Computed values

Within DFT-PBEsol, MgCuO2 (P-6m2, no. 187) is found to have a density of states within about 0.2 eV of the Fermi energy of 0.451 states/eV per atom and a mean Fermi velocity ⟨v_F⟩ of 2.946 10⁵ m/s.
CuHg3 (Pm-3m) was studied in LAK, where its E_f equals 0.48 eV per atom.
Within DFT-PBEsol, Fe5CoNi4 (P2/m, no. 10) (+0.5% biaxial strain parallel to (001)) is found to have a volume of 10.8 Å3/atom.
Within PET-MAD-S 1.6 (machine-learned potential), Hg4SSe3 (P3m1, no. 156) is found to have a softest optical mode frequency at q = 0 (negative if unstable) of 21.57 cm⁻¹.
Within RPBE, a freestanding sheet of WMoTe4 (isotropic in-plane strain of -0.8%) is found to have a harmonic mean of the directional hole effective masses of 0.524 mₑ.
Within WC, Co3Pt2Ni3 (P4mm, no. 99) is found to have a magnetic moment of 0.97 μ_B/atom.
Within HSE06@PBE, rhombohedral bismuth triselenide is found to have a calculated E_g of 0.52 eV. In the lab, it shows a band gap of 0.27 eV (tetradymite, 298 K).
Within DFT-PBEsol, InGaN2 (P-4m2, no. 115) (shear strain of +3.6% between the [110] and [001] directions) is found to have an average nearest-neighbour interatomic distance of 2.008 Å, a shortest Ga–neighbor distance in the first coordination shell of 1.966 Å and a distance from Ga to its farthest first-shell neighbor of 1.980 Å.
Within DFT (LDA), SnPbSiO6 (P2, no. 3) is found to have an electron band mass of 0.51 mₑ.
lanthanum scandium oxide (P3m1, no. 156) (at 1.5 gigapascals) was studied in DFT-PBEsol, where its electron band mass equals 1.02 mₑ.
Within PET-OMat-S (machine-learned potential), CsCl-type cobalt monosilicide (Pm-3m, no. 221) ((111) biaxial strain, ε_∥ = +3.6%, ε_⊥ = 0) is found to have a softest optical mode frequency at q = 0 (negative if unstable) of 185.1 cm⁻¹.
Within revTPSS, CdZn3O4 (R3m, no. 160) (fixed MgZn3O4 cell) (remark: doubtful: the gap is so narrow that the bands may be crossed or inverted) is found to have a calculated E_g of 0.04 eV. Experimentally, CdZn3O4 (alloy, P63mc) has a band gap of 2.46 eV (film, near-band-edge luminescence).
Within PET-MAD-S 1.6 (machine-learned potential), Cu15Al4 (P4/mmm) (-3% biaxial strain in the (001) plane) is found to have a volume of 12.1 Å3/atom.
A freestanding sheet of MoReSe4 (uniaxial strain of +1.6% in the sheet plane, transverse to the shortest primitive vector, no Poisson relaxation) was studied in DFT-r2SCAN, where its electron work function equals 4.54 eV.
CoAuSi2 (Pmn21) was studied in DFT-PBE, where its volume equals 14.3 Å3/atom.
Within DFT-PBEsol, NbMo2CrN4 (P-6m2, no. 187) is found to have a calculated E_g of 0.00 eV.
WMoN2 (P63/mmc) (+0.75% uniaxial strain along [0001]) was studied in WC, where its density of states within about 0.2 eV of the Fermi energy equals 0.366 states/eV per atom.
A freestanding sheet of bismuth(III) telluride (isotropic in-plane strain of -1%) was studied in PW91, where its calculated E_g (direct) equals 1.319 eV.
Within EAM (force field), Co2AgAl (P-6m2) is found to have an elastic stiffness c44 of 39.50 GPa, a Poisson's ratio (Voigt–Reuss–Hill average) of 0.338, a v_L (polycrystal) of 5.019 km/s, an isotropic aggregate V_S of 2.481 km/s and an elastic-constant Debye temperature T_D of 343.6 K.
Within PET-MAD-S 1.6 (machine-learned potential), CdZnTe2 (P-4m2, no. 115) is found to have a bulk modulus B of 42 GPa.
Within DFT-r2SCAN, TaWCo6 (P4/mmm, no. 123) (+1.6% biaxial strain parallel to (001)) is found to have a volume of 11.7 Å3/atom.
Within SevenNet-l3i5 (machine-learned potential), W2ZrSi2 (I4/mmm, no. 139) is found to have a volume of 17.3 Å3/atom.
Within DFT-PBEsol, InAlO3 (R3m) (-3% biaxial strain in the (11-20) plane, other dimensions held) is found to have an average nearest-neighbour interatomic distance of 1.891 Å, a shortest Al–neighbor distance in the first coordination shell of 1.832 Å and a distance from Al to its farthest first-shell neighbor of 1.850 Å.
Within DFT-PBE, Ti2CoSi (F-43m) (-2% biaxial strain in the (001) plane) is found to have a volume of 13.4 Å3/atom.
InGa4PAs4 (Cm) was studied in DFT-PBE, where its volume equals 24.2 Å3/atom.
alpha-sodium metaaluminate (R-3m, no. 166) ((0001) biaxial strain, ε_∥ = +2.4%, ε_⊥ = 0) was studied in DFT-PBE, where its ε_s equals 10.1.
Within DFT-PBEsol, potassium hexafluorobismuthate(V) (P42/mcm, no. 132) (at 4 gigapascals) is found to have a volume of 15.6 Å3/atom. When KBiF6 (P-4c2) at ambient pressure is measured, the volume is 17.33 Å³/atom (diffraction).
Pb2TiNbO6 (P4/mmm, no. 123) was studied in SevenNet-0 (machine-learned potential) (remark: without LO-TO splitting), where its maximum zone-center phonon frequency (no LO-TO splitting) equals 463 cm⁻¹.
HgIn (R-3m, no. 166) (-1.2% biaxial strain parallel to (0001)) was studied in DFT-r2SCAN (remark: doubtful: the k-mesh, or the interpolation on it, may be too coarse), where its volume equals 25.3 Å3/atom. Experimentally, unstrained HgIn (R-3m) has a volume of 24.34 Å³/atom (diffraction).
Sc2GaAl3N6 (Cm) was studied in DFT-PBEsol, where its harmonic mean of the directional hole effective masses equals 0.549 mₑ.
ZnO (F-43m) was studied in PBE+D3(BJ), where its volume equals 12.1 Å3/atom. When ZnO (P63mc) is measured, the volume is 11.80 Å³/atom (diffraction).
MgAg2SiTe4 (Fmm2) was studied in HSE06@PBE, where its calculated E_g equals 1.38 eV.